Within AM05, C$_{2}$Cr$_{2}$Nb in #166 is found to have a density of states within about 0.2 eV of the Fermi level of 0.921 states/eV per atom.
As$_{3}$P$_{5}$Tc$_{2}$ in #1 (fixed Mn$_{2}$As$_{3}$P$_{5}$ cell) was studied in PET-OMat-S (machine-learned potential), where its lowest optical phonon at the zone centre (negative if imaginary) equals 103.6 cm⁻¹.
Within r2SCAN, FeHfNiSi$_{2}$ in #119 (ε_[001] = -2.4%, uniaxial) is found to have a volume of 13 Å³/atom.
Within PET-OMAD-S (machine-learned potential), Cd$_{3}$Se$_{2}$Te$_{3}$Zn$_{2}$ in #160 is found to have an elastic constant C44 of 15.49 GPa, a Poisson's ratio (Hill average) of 0.339, a longitudinal speed of sound in a polycrystal of 3.484 km/s, a transverse speed of sound in a polycrystal of 1.719 km/s and an elastic Debye temperature of 186.4 K.
Within r2SCAN, Mg3Ni4Pd2Sb3 in Imm2 is found to have a mean distance from Ni to its 8 nearest neighbours of 2.699 Å.
Within PET-OMat-S (machine-learned potential), AlFe$_{2}$Mn$_{2}$ in #166 is found to have a lowest optical phonon at the zone centre (negative if imaginary) of 208.4 cm⁻¹.
GeMg$_{2}$O$_{4}$ in #74 (fixed Mg$_{2}$SiO$_{4}$ cell) was studied in PBEsol (remark: without LO-TO splitting), where its highest zone-center phonon frequency equals 828 cm-1. In experiments on unstrained GeMg2O4 (Fd-3m), the highest zone-centre phonon is 777 cm⁻¹ (powder, Raman).
HfLa$_{2}$MgO$_{6}$ in #12 was studied in r²SCAN+D3(BJ)-ATM (remark: doubtful), where its hole mass (harmonic mean over directions) equals 1.106 m_e.
NiAuBi2 in P-3m1 was studied in PET-OMat-S (machine-learned potential), where its formation energy equals -0.1 eV/atom.
TiCu2Ga in Fm-3m was studied in WC, where its density of states within about 0.2 eV of the Fermi level equals 0.417 states/eV per atom and its mean Fermi velocity equals 5.003 10⁵ m/s.
Within r2SCAN, CN$_{3}$Ti$_{4}$ in #47 (fixed Hf$_{4}$CN$_{3}$ cell) is found to have a computed band gap of 0.0 eV.
AsBaSbSrZn in #6 was studied in MACE-MPA-0 (machine-learned potential), where its volume equals 34 Å³/atom.